With r2SCAN meta-GGA, we obtain for HfZrGeSi [P4/mmm] a Debye temperature from elastic constants of 322.9 K.

Calculations on hcp Mg [P63/mmc] with DFT (PBEsol) yield a mass density of 1.794 g cm⁻³, an average nearest-neighbor distance ⟨d_NN⟩ of 3.157 Å, a lattice constant a of 3.180 Å, a c-axis length of 5.137 Å and an average of the 12 shortest interatomic distances from the Mg site of 3.169 Å. In experiments on Mg (P63/mmc), the density is 1.74 g/cm³ (cast) and a = 3.202, c = 5.208 Å (hcp, powder, 300 K, energy-dispersive synchrotron XRD).

Calculations on Heusler ScCu2In [Fm-3m] with r2SCAN meta-GGA yield a volume per atom of 16 Å3/atom. Experiment gives ScCu2In (Fm-3m) a volume of 16.09 Å³/atom (diffraction).

With DFT (PBEsol), we obtain for L12 YIn3 a lattice constant a of 4.567 Å, a mass density of 7.553 g cm⁻³ and an average nearest-neighbor distance ⟨d_NN⟩ of 3.230 Å. Experimentally, it has a = 4.594 Å (300 K, X-ray diffraction).

With r2SCAN meta-GGA, we obtain for ZnO (zinc oxide) a calculated E_g^dir of 1.232 eV. In experiments on it, the band gap is 3.4 eV (0 K).

With PET-MAD-S 1.6 (machine-learned potential), we obtain for rhombohedral aluminum carbide [#166] a volume per atom of 12 Å3/atom. Experimentally, it has a volume of 11.42 Å³/atom (diffraction).

With DFT-LDA, we obtain for cubic zinc silver antimonide (ZnAgSb) [#216] an electronic density of states near the Fermi level (within about 0.2 eV) of 0.296 states/eV per atom and a Fermi-surface average of v_F of 10.18 10⁵ m/s.

With HSE06@PBE, we obtain for trigonal beryllium cadmium zinc telluride (BeCdZnTe3) [#156] a calculated electronic band gap of 2.1 eV.

With r2SCAN meta-GGA, we obtain for RhAl3 [Pm-3m] a lowest optical phonon frequency at Γ (imaginary shown as negative) of 146.9 cm^-1, an electron-phonon interaction constant lambda of 0.300 and a conduction-electron mean free path at room temperature of 12.25 nm.

With DFT (PBEsol), we obtain for W2RuAl5 [P4/mmm] (remark: without LO-TO splitting) a highest-frequency Γ mode without LO–TO splitting of 377 cm^-1.

With DFT (PBEsol), we obtain for δ-Al3Ni2 [P-3m1] (at 6 GPa) an electronic density of states near the Fermi level (within about 0.2 eV) of 0.254 states/eV per atom, an isotropically averaged Drude plasma energy of 5.494 eV, a Drude plasma frequency for light polarized in the basal plane of 5.881 eV, a free-carrier plasma energy in the c direction of 4.623 eV, a ρ × λ (directional average) of 13.06 10⁻¹⁶ Ω m² and a ρλ figure of merit for basal-plane transport of 11.45 10⁻¹⁶ Ω m².

Calculations on CsCl-type YZn (+2% (001) biaxial strain) with DFT (PBEsol) yield an electronic density of states near the Fermi level (within about 0.2 eV) of 1.122 states/eV per atom, a Fermi-surface average of v_F of 2.920 10⁵ m/s, an isotropically averaged Drude plasma energy of 3.975 eV, a Drude plasma frequency for light polarized in the basal plane of 4.138 eV, a free-carrier plasma energy in the c direction of 3.627 eV and a ρ × λ (directional average) of 11.46 10⁻¹⁶ Ω m².

Calculations on α-tungsten monoboride with PET-OMAD-S (machine-learned potential) yield a polycrystalline shear modulus in the Voigt-Reuss-Hill approximation of 180.1 GPa, a Young's modulus (Voigt–Reuss–Hill average) of 453.4 GPa, an elastic constant C11 of 503.2 GPa, an elastic constant C12 of 214.9 GPa, an elastic constant C13 of 217.5 GPa and an elastic constant C33 of 508.4 GPa. In experiments on WB (β, orthorhombic Bf CrB-type, Cmcm), the Young's modulus is 608 GPa.

Calculations on tetragonal barium magnesium sulfide (BaMgS2) [#123] with PET-OMAD-S (machine-learned potential) yield a volume per atom of 26 Å3/atom.

With DFT (PBEsol), we obtain for trigonal Ta2VCN2 [#156] (using the Ta2NbCN2 cell parameters) an average nearest-neighbor distance ⟨d_NN⟩ of 2.204 Å and an average of the 6 shortest interatomic distances from the V site of 2.181 Å.

With PET-OMAD-S (machine-learned potential), we obtain for L12 TiIr3 [#221] (remark: without LO-TO splitting) a highest-frequency Γ mode without LO–TO splitting of 208 cm^-1.

Calculations on rock-salt sodium fluoride with PET-OMAD-S (machine-learned potential) yield a Voigt-Reuss-Hill Poisson ratio ν_VRH of 0.223, an aggregate compressional wave velocity V_P of 5.621 km s⁻¹, a transverse wave speed c_T in a polycrystalline solid of 3.356 km s⁻¹ and a Debye temperature from elastic constants of 475.9 K. When it is measured, the Poisson's ratio is 0.24 (single crystal, 300 K, isotropic average of handbook single-crystal elastic constants), the longitudinal speed of sound is 5.666 km/s (isotropic speed), the transverse speed of sound is 3.33 km/s (isotropic speed) and the Debye temperature is 492 K (cubic, single crystal).

With DFT (PBEsol), we obtain for AlN [F-43m] (remark: without LO-TO splitting) a highest-frequency Γ mode without LO–TO splitting of 657 cm^-1. As measured, AlN (F-43m) has a highest zone-centre phonon of 646 cm⁻¹ (film, infrared spectroscopic ellipsometry).

Calculations on tetragonal YB2C2 [#127] with r2SCAN meta-GGA yield a ΔE_f of -0.6 eV/atom.

With DFT (PBEsol), we obtain for LuAsO4 [I41/amd] (remark: without LO-TO splitting) a highest-frequency Γ mode without LO–TO splitting of 867 cm^-1. When it is measured, the highest zone-centre phonon is 905 cm⁻¹ (polarised Raman).

Calculations on rock-salt strontium selenide (+1.5% axial strain in the [001] direction) with DFT (PBEsol) yield a mass density of 4.601 g cm⁻³, an average nearest-neighbor distance ⟨d_NN⟩ of 3.092 Å, a shortest Se–neighbor distance in the first coordination shell of 3.092 Å, a largest Se–ligand distance in the first coordination shell of 3.144 Å and an avg. transverse strain ε_T of -0.180 %. As measured, unstrained SrSe (Fm-3m) has a density of 4.54 g/cm³.

With DFT (PBEsol), we obtain for hcp zirconium (-1.2% axial strain in the [11-20] direction) an electronic density of states near the Fermi level (within about 0.2 eV) of 1.036 states/eV per atom, an isotropically averaged Drude plasma energy of 4.190 eV, a ρ × λ (directional average) of 12.22 10⁻¹⁶ Ω m², a strain energy of 0.951 meV per atom and a uniaxial stress (tension positive) of -1.143 GPa.

With PET-OMAD-S+D3(BJ) (machine-learned potential), we obtain for 2H-germanium carbide (P = 4.5 GPa) a volume per atom of 11 Å3/atom.

With DFT (PBE), we obtain for tetragonal palladium oxide (P = 5 GPa) (remark: without LO-TO splitting) a highest-frequency Γ mode without LO–TO splitting of 583 cm^-1. Experiment gives PdO (P42/mmc) at ambient pressure a highest zone-centre phonon of 651 cm⁻¹ (B1g, highest of Raman-active modes only, Raman scattering).